First-principles data

T′-praseodymium cuprate (space group I4/mmm, no. 139) by DFT (r2SCAN) -> mean spins with what they induce (Cu) 0.59 μB
TiHSeBr (space group R3m, no. 160) by r2SCAN+rVV10 shifted to the HSE06 gap -> refractive index at 589 nm (across c) 4.15, refractive index at 589 nm (along c) 3.21
calcium manganese diphosphate (space group P-1, no. 2) by r2SCAN+U -> volume 11.8 Å³/atom; vs measured: volume = 11.81 Å³/atom (diffraction)
Sc<sub>2</sub>MnSi<sub>3</sub> (space group P6<sub>3</sub>/mmc, no. 194) by DFT (r2SCAN) -> interband ε2 (3 eV) 17, interband ε2 (5 eV) 13